r2SCAN gives LaCu4Ga (space group Cmmm) a mass of S taken up in step 1 relative to initial sample mass of 2.1 %.
r2SCAN predicts that Th3OsC3 (space group P4/mmm) has a calculated density of 11.64 g/cc, a formation energy ΔE_cp relative to the most competing phases of 60 meV atom⁻¹, an E_coh of 7.30 eV atom⁻¹ and a density of states at the Fermi level of 0.56 per eV per atom.
r2SCAN gives the beta-NaFeO2-type MgSnN2 (0 0 1) surface (remark: may be polar) a surface energy γ of 2.20 J/m^2.
r2SCAN predicts that Co2MnSi (space group P4/mmm) has a net magnetization of 1.25 μB/atom. In experiments on Co2MnSi (Fm-3m), the saturation moment per atom is 1.195 μB (single crystal, 5 K, SQUID magnetometry).
r2SCAN predicts that Ti4Ni4Si7 (space group I4/mmm) has a bulk modulus B of 184 GPa.
the relaxation of a second structure type (r2SCAN) predicts that half-Heusler ScRhTe has a DFT energy gap difference (ZrBeSi-type minus starting phase) of -0.84 eV and a ΔV/V_0 (original phase → ZrBeSi-type) of -2.9 %.
r2SCAN gives SrThIr4 (space group F-43m) a bulk modulus B of 193 GPa.
r2SCAN gives Sc3AsS2 (space group Immm) a net magnetization of 0.00 μB/atom.
r2SCAN+U gives AgCu2F6 (space group C2/m) a net magnetization of 0.00 μB/atom.
HSE06 gives SrY2Si3O10 (space group P-1) a calculated minimum vertical gap between the valence and conduction bands of 6.95 eV and a calculated energy gap including spin-orbit interaction of 6.82 eV.
r2SCAN predicts that ZrTa2C2 (space group C2/c) has a volume of 13.7 Å^3/atom.
r2SCAN predicts that Fe6CoGe (space group P4/mmm) has a site magnetic moment (max.) of 2.80 Bohr magnetons, a net magnetization of 2.18 T, a modulus of the electron spin polarization P(E_F) of 43 % and a magnetic energy difference ΔE = E_other − E_FM (lowest-energy other order) of 144 meV per magnetic atom.
r2SCAN predicts that BaZr2F10 (space group C2/c) has a calculated density of 4.24 g/cc, a formation energy ΔE_cp relative to the most competing phases of 14 meV atom⁻¹ and an E_coh of 5.82 eV atom⁻¹. When BaZr2F10 (β) is measured, the density is 4.35 g/cm³.
r2SCAN+rVV10 gives Fe5Ge2 (space group C2/m) a bulk modulus B of 147 GPa.
HSE06 predicts that Sr2ZnS3 (space group Pnma) has a calculated band-gap energy of 3.34 eV.
r2SCAN predicts that Hf3AsN (space group Cmcm) has a net magnetization of 0.00 μB/atom.